{"compound": "Sn2Au2CuAg", "space_group": "Cmcm", "system": "+1.2% (001) biaxial strain", "method": "PET-OMat-S (machine-learned potential)", "average volume per atom [Å³ per atom]": 20.1}
{"compound": "BiSbSTe2", "space_group": "R3m", "method": "MACE-MPA-0+D3(BJ) (machine-learned potential)", "average volume per atom [Å³ per atom]": 30.1}
{"compound": "Zn6S3SeTe2", "space_group": "P3m1", "method": "PET-OMat-S (machine-learned potential)", "average volume per atom [Å³ per atom]": 23.7}
{"compound": "PtNi", "space_group": "R-3m", "method": "DFT (PBE)", "average volume per atom [Å³ per atom]": 13.6}
{"compound": "Cd3Zn3S5Se", "space_group": "Cm", "method": "Stillinger-Weber (force field)", "average volume per atom [Å³ per atom]": 22.8}
{"compound": "Zn2HfBa", "space_group": "P4/mmm", "system": "+1% [110] uniaxial strain", "method": "DFT (PBE)", "average volume per atom [Å³ per atom]": 24.6}
{"compound": "tetragonal tin monoxide", "method": "vdW-DF", "remark": "doubtful: it relaxed to a cell whose proportions differ from the given one's by over 8%", "average volume per atom [Å³ per atom]": 21.3, "expt.": "volume 17.46 Å³/atom (diffraction)"}
{"compound": "InAlPSb", "space_group": "Pmm2", "system": "+1% biaxial strain in the (001) plane", "method": "PET-OMat-S (machine-learned potential)", "average volume per atom [Å³ per atom]": 28.3}